DFT results

Calculations on Al₄GeLu₂SiZn₂ in Amm2 with PET-OMat-S (machine-learned potential) yield a volume per atom of 18 Å^3/atom. Calculations on Ca₂HgO₃ in R3̄m with LDA yield a volume per atom of 15 Å^3/atom. Calculations on Br₅Cs₂STa in I4mm with r2SCAN yield a volume per atom of 35 Å^3/atom. Calculations on Al₃Ca₂Ge₄Sn in Cm with PET-MAD-S 1.6 (machine-learned potential) yield a volume per atom of 23 Å^3/atom. With PET-OMat-S (machine-learned potential), we obtain for AgAuBa₂Sb₂ in P6̄m2 a volume per atom of 32 Å^3/atom. Calculations on Cu₁₀GeSn in C2/m (at 3 GPa) with PET-OMat-S (machine-learned potential) yield a volume per atom of 13 Å^3/atom. Calculations on reidite (O₄SiZr) in I4₁/a with PET-MAD-S 1.6 (machine-learned potential) yield a volume per atom of 10 Å^3/atom. In the lab, it shows a volume of 9.81 Å³/atom (diffraction). With HSE06, we obtain for Ca₂EuZn₂ in Cmmm a volume per atom of 32 Å^3/atom. Calculations on SrIrCuZn in R3m with HSE06 yield a volume per atom of 21 Å^3/atom. With HISS+SOC, we obtain for C40 NbSi₂ a volume per atom of 14 Å^3/atom. In the lab, NbSi2 (P6422) shows a volume of 14.60 Å³/atom (diffraction). With PBEsol, we obtain for NaTe₂Tl in P4̄m2 a volume per atom of 39 Å^3/atom. Calculations on AlOSc₃ in Cmmm with PBEsol yield a volume per atom of 17 Å^3/atom. Calculations on PbCd3Se4 in I-42m with SevenNet-0+D3(BJ) (machine-learned potential) yield a volume per atom of 31 Å^3/atom. Calculations on AlInS₃ in Cc with r2SCAN yield a volume per atom of 24 Å^3/atom. With PBEsol, we obtain for TaNi2Ga in Fm-3m a volume per atom of 13 Å^3/atom. Experimentally, it has a volume of 13.05 Å³/atom (diffraction). Calculations on LaPdSi in P6̄m2 (-2.4% uniaxial strain along [1-100]) with HSE06 yield a volume per atom of 22 Å^3/atom.